Calculated properties

Q: What does r²SCAN give for intermetallic Fe2Co4InGa in P4/mmm?
A: The theoretical band-gap energy is 0.00 eV.

Q: What does vdW-DF2 give for AgCNS in P2_1/m?
A: The volume per atom is 21.3 A^3/atom.
Experimentally, AgCNS (C2/c) has a volume of 18.00 Å³/atom (293 K, diffraction).

Q: What does MGGAC give for intermetallic Pd10Au2In3Bi in Pmmm (remark: doubtful)?
A: The average DOS within approximately ±0.4 eV of the Fermi level is 0.282 states/eV per atom.

Q: What does optPBE-vdW give for a neutral aluminum-site vacancy (site 3 of 4) in In3GaAl4N8 (indium gallium aluminum nitride) in Cm (32-atom host supercell, chemical potentials taken from the elemental phases) (remark: doubtful: it includes the strain energy of another functional's geometry)?
A: The formation energy is 8.70 eV.

Q: What does PBEsol give for intermetallic TiTaMo3 in Fmm2?
A: The volume per atom is 15.8 A^3/atom.

Task: estimate the PBEsol result for the (010) surface of Cd2HgZn2S5 (cadmium mercury zinc sulfide) in Cm (6.0 Å thick).
Answer: E_vac − E_VBM 5.83 eV

Task: estimate the r²SCAN result for intermetallic Li2PtAl(110) surface in F-43m (6.4 Å thick).
Answer: average DOS within approximately ±0.2 eV of the Fermi level 0.391 states/eV per atom

Task: estimate the r²SCAN result for substitutional gallium on the silicon site in C2SiTi3 in P6_3/mmc (substituted fraction x = 1/8).
Answer: average DOS within approximately ±0.4 eV of the Fermi level 0.292 states/eV per atom

Q: What does PBEsol give for the (100) surface of Ti4VGe3 (titanium vanadium germanide) in I4/mcm (9.9 Å thick)?
A: The magnetic moment is 0.20 μB/atom.

Q: What does r²SCAN+SOC give for AsBaGe(11-20) surface in P-6m2 (4.6 Å thick)?
A: The average DOS within approximately ±0.2 eV of the Fermi level is 0.396 states/eV per atom.

Task: estimate the N12 result for intermetallic BaGa3Al(100) surface in I4mm (11.4 Å thick).
Answer: electron work function 3.16 eV

Task: estimate the r²SCAN+D3(BJ) result for a sheet of Hf2Ti2VSe10 (hafnium titanium vanadium selenide) in C2/m (2-layer).
Answer: average nearest-neighbor distance ⟨dNN⟩ 2.569 Å, vertical height h between the lowest and highest atoms 9.464 Å and mean interlayer distance 6.157 Å

Q: What does r²SCAN give for ordered GaP0.5Sb0.5(11-20) surface in P3m1 (10.2 Å thick)?
A: The average nearest-neighbor distance ⟨dNN⟩ is 2.440 Å, the geometric slab thickness excluding atomic radii is 9.195 Å and the minimum distance between any two atoms is 2.274 Å.

Q: What does BEEF-vdW give for a neutral palladium-site vacancy (6-fold site) in intermetallic Y3Pd4Ga4 in C2/m (33-atom host supercell, chemical potentials taken from the elemental phases) (remark: doubtful: it includes the strain energy of another functional's geometry)?
A: The formation energy is 1.70 eV.

Task: estimate the LDA result for a neutral copper-on-scandium antisite defect (next to 3 Cu, 4 Ni and 1 Pd) in intermetallic Sc4PdNi2Cu in R-3m (cell size N_atoms = 32).
Answer: average DOS within approximately ±0.4 eV of the Fermi level 0.697 states/eV per atom

Task: estimate the LDA result for substitutional aluminum on the germanium site in CGeSi8 in Cm (substituted fraction x = 1/4).
Answer: theoretical energy gap between occupied and unoccupied states 0.000 eV

Task: estimate the r²SCAN result for a neutral calcium-site vacancy in a sheet of Ca2MnBr6 (calcium manganese bromide) (cell size N_atoms = 27).
Answer: E_vac − E_CBM 6.57 eV

Q: What does rev-vdW-DF2 give for BiBrSe in P6_3mc?
A: The volume per atom is 31.7 A^3/atom.

Q: What does HSE06 give for the (110) surface of Rb2ReBr6 (rubidium rhenium bromide) in Fm-3m (11.1 Å thick) (remark: not the ground state)?
A: The magnetic moment is 0.33 μB/atom.

Task: estimate the CHGNet 0.3.0 (machine-learned potential) result for the (11-20) surface of La2ZnCrO6 (lanthanum zinc chromium oxide) in R-3 (11.1 Å thick).
Answer: surface energy σ 0.58 J/m²

Task: estimate the PBEsol result for the (100) surface of HfGa2 in Cmmm (7.9 Å film).
Answer: theoretical band-gap energy 0.00 eV

Task: estimate the vdW-DF2 result for intermetallic HfCu4Zn4(100) surface in I4/mmm (8.4 Å thick).
Answer: electron work function 4.90 eV

Q: What does r²SCAN give for a neutral antimony-site vacancy (site 5 of 7) in InGa5AlSb7 (indium gallium aluminum antimonide) in Cm (cell size N_atoms = 42)?
A: The average nearest-neighbor outward relaxation at the defect site is -0.427 Å and the maximum host-atom displacement Δr_max is 0.624 Å.

Q: What does HSE06 give for the (100) surface of Ti4VIr3 in I4/mmm (6.5 Å film)?
A: The electron work function is 4.58 eV.

Task: estimate the PBEsol result for a (100) film of CaScSe2 (calcium scandium selenide) (roughly 8 Å in thickness, corresponding to a {110} face of the cubic parent).
Answer: lattice parameter a 3.967 Å, cell parameter along the b axis 11.25 Å, average nearest-neighbor distance ⟨dNN⟩ 2.696 Å and vertical height h between the lowest and highest atoms 6.303 Å

Task: estimate the r²SCAN result for intermetallic ThNiPb(110) surface in F-43m (7.0 Å thick).
Answer: surface energy σ 1.37 J/m²

Q: What does r²SCAN give for the (100) surface of UCu2Si2 (uranium copper silicide) in I4/mmm (7.8 Å thick)?
A: The average DOS within approximately ±0.2 eV of the Fermi level is 0.665 states/eV per atom and the degree of spin polarisation around EF is 40.83 %.

Q: What does LDA give for substitutional hafnium on the niobium site (site 4 of 4) in Ta3Nb4N7 (tantalum niobium nitride) in Amm2 (doped with 25% hafnium)?
A: The average DOS within approximately ±0.4 eV of the Fermi level is 0.254 states/eV per atom.

Task: estimate the PBEsol+DMFT result for a neutral tungsten-site vacancy (site 3 of 3) in S7SeVW3 in P3m1 (cell size N_atoms = 36).
Answer: largest paramagnetic-state d-shell local moment at long times 0.476 Bohr magnetons and largest equal-time local magnetic moment of any d shell 1.815 Bohr magnetons

Task: estimate the HSE06 result for C3CoN2PSr3 in Pm.
Answer: E_form -0.42 eV atom⁻¹

Task: estimate the LDA result for a sheet of BrCr2ITe2 in Pmm2 (2-layer).
Answer: magnetic moment 1.02 μB/atom

Task: estimate the GAM result for substitutional palladium on the tin site in intermetallic IrSn2 in Fm-3m (substituted fraction x = 1/16).
Answer: average DOS within approximately ±0.4 eV of the Fermi level 0.499 states/eV per atom